DFT results

According to DFT (LDA), Ga4Pb (No. 87) has a computed electronic band gap of 0.00 eV.
According to DFT (LDA), Co2Zn2Ge (No. 164) has an electronic density of states near the Fermi level (within about 0.2 eV) of 0.601 states/eV per atom.
According to DFT (LDA), AgInSn (No. 131) has a lowest zone-centre optic mode frequency (negative when imaginary) of 47.17 cm-1.
According to PET-MAD-S 1.6 (machine-learned potential), hexagonal ZnTe (No. 186) (-0.75% isotropic strain within the (10-10) plane) has an average lattice thermal conductivity at 300 K of 26.60 W/mK, a κ_L perpendicular to c at 300 K of 26.31 W/mK, a lattice thermal conductivity κ_L along c at 300 K of 27.19 W/mK and a Tr(κ_L)/3 at 300 K with zero isotopic mass variance of 27.89 W/mK. When unstrained ZnTe (F-43m) is measured, the thermal conductivity is 18 W/(m K) (300 K).